First-principles data

DFT (PBEsol) run on CuSnO2 in I4mm, (100) surface, 5.8 Å film finished: net spin moment = 0.00 μB per atom
rev-vdW-DF2 run on rhombohedral GeSb₂Se₄ in R3m, no. 160, 2D sheet, 2 layers finished: mean NN distance = 2.788 Å, thickness between the outermost atoms = 23.56 Å, mean interlayer spacing ⟨d⟩ = 13.10 Å
SevenNet-0 (machine-learned potential) run on monoclinic YScIn₂N₄ in Cm, no. 8 (remark: without LO-TO splitting) finished: highest-frequency Γ mode without LO–TO splitting = 542 cm-1
DFT (PBE) run on (110)-oriented ferroelectric sodium nitrite surface, 9.1 Å film finished: theoretical band gap Eg = 2.44 eV [experiment: bulk NaNO2 (Imm2): optical gap 3.22 eV (77 K, optical absorption onset)]
DFT (PBEsol) run on tetragonal Ti₂AgCu in P4mm, no. 99 finished: second-order elastic constant C13 = 118.2 GPa, second-order elastic constant C33 = 183.6 GPa, second-order elastic constant C44 = 92.42 GPa
LAK run on (110)-oriented double perovskite BYNO surface, 9.0 Å film finished: CBM depth below vacuum = 3.06 eV
optB86b-vdW run on orthorhombic GeSi₃ in Pmn2₁, no. 31 finished: theoretical band gap Eg = 0.41 eV
DFT (PBEsol) run on NaBiSSe in R3m, (11-20) surface, 8.2 Å film finished: E_surf = 0.44 J/m²
PW91 run on (010)-oriented orthorhombic CoAuSi₂ surface in Pmn2₁, no. 31, 5.5 Å film finished: theoretical band gap Eg = 0.00 eV
DFT (PBE) run on monoclinic CdZn₄S₄Te in Cm, no. 8, aluminum on the zinc site (site 2 of 4), 1 in 12 finished: unit-cell parameter a = 7.014 Å, cell parameter along the b axis = 4.046 Å, cell length c = 16.66 Å, average distance from the dopant site to its 4 nearest neighbors = 2.424 Å, volume change per atom = 1.192 %
DFT (PBEsol) run on trigonal Mg₃Zn₅O₈ in P3m1, no. 156, silver on the zinc site (site 5 of 5), 1 in 15 finished: energy of substitution = 3.84 eV
DFT (PBEsol) run on TaNbO5 in Cm, (010) surface, 3.8 Å film finished: ionization potential = 6.76 eV
DFT (PBE) run on monoclinic Cs₂MnTe₂ in C2/c, no. 15, potassium on the cesium site, 1 in 12 finished: total magnetic moment per cell = 0.000 Bohr magnetons, largest local magnetic moment (spin contribution) = 4.110 Bohr magnetons
DFT (r2SCAN) run on rhombohedral Ge₂Si₃ in R3m, no. 160, neutral silicon antisite on the germanium site (site 1 of 4), 40-atom cell (remark: doubtful: the k-points may have missed a band edge, or a crossing of bands) finished: theoretical maximum bandgap in the neighbourhood of the Fermi energy = 0.838 eV, theoretical occupied-unoccupied gap = 0.838 eV
DFT (r2SCAN) run on zinc-blende aluminum phosphide finished: V/N = 20.6 Å³/atom
DFT (r2SCAN) run on orthorhombic MoReS₂Te₂ in Imm2, no. 44, bismuth on the tellurium site (next to 1 Mo and 2 Re), 1 in 8 finished: electronic DOS in a window of about ±0.4 eV centered on the Fermi energy = 0.362 states/eV per atom
DFT (LDA) run on AlCl₃ (aluminum chloride), cadmium on the aluminum site in a sheet, 1 in 8 (remark: doubtful: it includes the strain energy of another functional's geometry) finished: energy of substitution = 4.34 eV
DFT (PBEsol) run on AuGaO3 in Cc, (010) surface, 12.5 Å film finished: E_surf = 0.64 J/m²
SCAN run on monoclinic In₃Al₂P₄Sb in Cm, no. 8 finished: theoretical smallest valence-to-conduction band gap at the same k-point = 0.604 eV
DFT (PBEsol) run on RuRh3Ni2 in C2/m finished: net spin moment = 0.10 μB per atom
DFT (PBE) run on (001)-oriented rutile-type ruthenium dioxide surface, 9.3 Å film (remark: doubtful: it includes the strain energy of another functional's geometry) finished: E_surf = 1.77 J/m²
WC run on W (tungsten), (111) slab, 14.6 Å film (remark: doubtful: it includes the strain energy of another functional's geometry) finished: E_surf = 3.79 J/m² [experiment: W (Im-3m): mean surface energy 2.8 J/m² (solid-vapor surface)]
DFT (PBEsol) run on (100)-oriented tetragonal K₅Sr₂Bi₃ surface in I4/mmm, no. 139, 5.7 Å film finished: theoretical smallest valence-to-conduction band gap at the same k-point = 0.429 eV
hybrid DFT (HSE06) run on ScAl2InO6 in R3 finished: theoretical maximum bandgap in the neighbourhood of the Fermi energy = 5.189 eV, theoretical occupied-unoccupied gap = 5.189 eV
DFT (PBE) run on Ru (ruthenium), (0001) slab, 8.6 Å film finished: mean NN distance = 2.605 Å, height difference between the highest and lowest nuclei in the film = 6.315 Å, closest atom–atom distance = 2.605 Å
optB88-vdW run on TaWSe3Te in P3m1 (remark: doubtful) finished: electronic DOS in a window of about ±0.4 eV centered on the Fermi energy = 0.434 states/eV per atom
DFT (PBEsol) run on trigonal PdTeSe in P3m1, no. 156, neutral palladium self-interstitial, 27-atom cell finished: largest displacement of a host atom = 0.310 Å
DFT (LDA) run on SnGe in F-43m, (110) surface, 8.8 Å film, hydrogen-capped (remark: doubtful: it includes the strain energy of another functional's geometry) finished: γ (relative to bulk and molecular H₂) = 0.288 J/m²
PBEsol+D3 run on CdTe (cadmium telluride), (110) slab, 4.6 Å film finished: CBM depth below vacuum = 3.17 eV [experiment: CdTe (F-43m): electron affinity 4.28 eV (p-type)]
PW91 run on Al₂Cl₅F, 2D sheet (remark: doubtful: the cell and its end members may not have kept one structure) finished: ΔE_mix vs. isostructural 2D AlCl₃ and 2D AlF₃ = 17.66 meV per atom
DFT (PBE) run on gamma-copper(I) iodide, neutral iodine vacancy defect, 32-atom cell finished: theoretical occupied-unoccupied gap = 0.000 eV
DFT (r2SCAN) run on monoclinic K₂WO₄ (potassium tungstate) in C2/m, no. 12, neutral oxygen vacancy defect (site 1 of 3), 28-atom cell, from the pure elements finished: E_f = 5.06 eV